First-principles data

[LDA (VWN)] Co9ZnGa2 (#123), at the lattice parameters of Cu9ZnGa2: magnetic moment = 1.06 μB per atom
[r2SCAN-L] MnGe (#198): magnetic moment = 1.01 μB per atom; vs experiment: saturation moment per atom = 1 μB (cubic B20 (FeSi type), ceramic, high-field magnetisation)
[GGA-PBEsol] Ba2CuOsO6 (I4/m): magnetic moment = 0.13 μB per atom
[GGA-PBEsol] MgNi2 (#62), at the lattice parameters of MgPd2: magnetic moment = 0.04 μB per atom
[r2SCAN meta-GGA] Pr2Fe2O3Se2 (#139), (001) in-plane biaxial strain of +1.5%: magnetic moment = 1.33 μB per atom
[vdW-DF-cx] ZrMn6GaPb5 (#187) (remark: not the ground state): magnetic moment = 1.01 μB per atom
[rVV10] MnCo2Ga3 (P4/mmm): magnetic moment = 0.41 μB per atom
[HSE12s] ScCo2TaO6 (#146) (remark: doubtful: the cells may be in different spin or electronic states, so their differences needn't come from the stated change): magnetic moment = 0.20 μB per atom